Simulation summary

trigonal In2Ga2S2TeSe (P31m, no. 157), neutral Te-on-In antisite defect (Te_{In}) (next to 1 In, 2 Se and 1 Te), calculated in a cell of 24 atoms
functional: PBE0
remark: doubtful
total spin moment per cell: 0.000 Bohr magnetons
maximum atom-resolved spin moment: 0.000 Bohr magnetons

tetragonal Na3AsSe4 (P-421c, no. 114), (100)-oriented surface, 14.8 Å thick
functional: DFT (PBE)
calculated band-gap energy: 0.8 eV

cubic RbKTiCl6 (F-43m, no. 216)
functional: GW (G₀W₀@PBE)
calculated band-gap energy: 4.7 eV

rhombohedral ordered Al0.75Ga0.25H3 (R-3m, no. 166)
functional: PET-OMat-S (machine-learned potential)
Voigt–Reuss–Hill shear modulus: 30.34 GPa
VRH-averaged elastic modulus E: 68.73 GPa
highest Γ-point phonon frequency of the simulation cell: 1882 cm-1
excess enthalpy over a mechanical mixture of Fd-3m AlH3 and Fd-3m GaH3: 10.84 meV/atom

tetragonal NbRuAl2 (I-4m2, no. 119), (100)-oriented surface, 7.9 Å thick
functional: PET-OMAD-S (machine-learned potential)
surface energy per unit area: 1.9 J/m^2

trigonal K3NaTeSeO8 (P3m1, no. 156)
functional: DFT (PBEsol)
electron band mass: 0.63 m0

Cu2O (P42/nnm), under +0.8% of biaxial strain in the (001) plane
functional: PBEsol+U
calculated widest DOS gap near the Fermi level E_F: 0.674 eV
calculated occupied-unoccupied gap: 0.674 eV
expt.: unstrained Cu2O (cubic): band gap = 2.17 eV (0 K, direct)

orthorhombic ordered W0.5Mo0.5S2 (Pmmn, no. 59), two-dimensional structure, 2-layer slab
functional: DFT (LDA)
ionisation energy: 5.5 eV

monoclinic Sn2TeSSe2 (P2/m, no. 10), two-dimensional structure, 2-layer slab
functional: PBE+D3(BJ)
cleavage energy: 0.4 J/m^2

MgSnO2 (Pm), neutral O vacancy (site 5 of 6), 24-atom cell, from the pure elements
functional: DFT (LDA)
energy of formation: 5.2 eV

orthorhombic Al3As2Sb (Imm2, no. 44), (100)-oriented surface, 10.3 Å thick
functional: DFT (PBEsol)
surface energy per unit area: 0.7 J/m^2

monoclinic CdIn2 (C2/m, no. 12), (001)-oriented surface, 7.6 Å thick
functional: DFT (PBEsol)
surface energy per unit area: 0.4 J/m^2

rhombohedral NbSSe (R3m, no. 160), two-dimensional structure, 2-layer slab
functional: vdW-DF-cx
remark: doubtful
electron work function: 6.0 eV

ilmenite-type ZnGeO3 (R-3), (11-20) surface, 7.5 Å film
functional: rigid-ion Morse (force field)
surface energy per unit area: 1.9 J/m^2

orthorhombic ordered Sn0.5Ge0.5N (Ima2, no. 46), (010)-oriented surface, 11.5 Å thick
functional: HSE06@PBE
E_vac − E_CBM: 3.5 eV

AlBN2, N-site C (C_{N}) (next to 2 B) in a sheet, 1 in every 16 substituted
functional: PBE+D4
maximum atom-resolved spin moment: 0.314 Bohr magnetons

α-ZrNI (Pmmn, no. 59), two-dimensional structure, 1-layer
functional: r²SCAN+D3(BJ)
electron band mass: 0.30 m0

TiVO4 (I-4m2), (100) surface, 7.5 Å film
functional: MACE-MPA-0 (machine-learned potential)
surface energy per unit area: 0.5 J/m^2

cubic ordered Mg0.25Zn0.75O (P-43m, no. 215)
functional: DFT (PBE)
mean atomic volume: 12 Å3/atom

Cd2SeTe (P3m1), (11-20) surface, 4.4 Å film
functional: DFT (LDA)
ionisation energy: 5.9 eV

tetragonal YPbPS (P4/mmm, no. 123), (110)-oriented surface, 5.7 Å thick
functional: PET-OMAD-S (machine-learned potential)
surface energy per unit area: 0.5 J/m^2

monoclinic SnPtS4 (C2/m, no. 12)
functional: MACE-MPA-0 (machine-learned potential)
remark: doubtful: it includes the strain energy of another functional's geometry
formation energy from the elements: -0.4 eV/atom

trigonal Sr2H3I (P-3m1, no. 164)
functional: DFT (r2SCAN)
lattice parameter a: 4.240 Å
cell length c: 7.675 Å
expt.: a = 4.26, c = 7.749 Å

scheelite-type CaMoO4 (I41/a), (001) surface, 5.8 Å film
functional: DFT (PBE)
calculated smallest valence-to-conduction band gap at the same k-point: 3.624 eV
expt.: bulk CaMoO4 (I41/a): band gap = 3.87 eV (powder, optical band gap)

monoclinic CoAl5 (P2/m, no. 10)
functional: PET-OMat-S (machine-learned potential)
remark: without LO-TO splitting
top zone-centre optical mode: 395 cm-1

tetragonal PbSi2Ge3 (I-4m2, no. 119), (100)-oriented surface, 8.2 Å thick
functional: DFT (PBE)
surface energy per unit area: 0.7 J/m^2

ZrTi3Si4 (Cmc21)
functional: r²SCAN+D3(BJ)
DOS near E_F (about ±0.4 eV): 0.362 states/eV per atom

trigonal Al4TeSe2S (P3m1, no. 156), Al-site Si (Si_{Al}) (site 4 of 4), 1 in every 16, with +0.75% equibiaxial strain parallel to (0001) in the ordered crystal's frame
functional: PBE+D3(BJ)
substitution energy: 1.8 eV

AgInS2 (Pna21), (010) surface, 4.1 Å film
functional: DFT (PBEsol)
ionisation energy: 5.9 eV

Sc4CdPb (P-6m2), (11-20) surface, 7.5 Å film
functional: CHGNet 0.3.0 (machine-learned potential)
surface energy per unit area: 0.6 J/m^2

HfPtS2Te2 (Pm), Se substituting for S (next to 1 Hf and 2 Pt), 1 in 8
functional: rev-vdW-DF2
lattice parameter a: 6.202 Å
b: 3.767 Å
cell length c: 6.223 Å
mean distance between the dopant and its 3 nearest neighbours: 2.622 Å
change in average atomic volume: 0.926 %

Ta2WMoSi8 (Cmm2)
functional: r²SCAN+rVV10
remark: doubtful: it includes the strain energy of another functional's geometry
formation energy from the elements: -0.4 eV/atom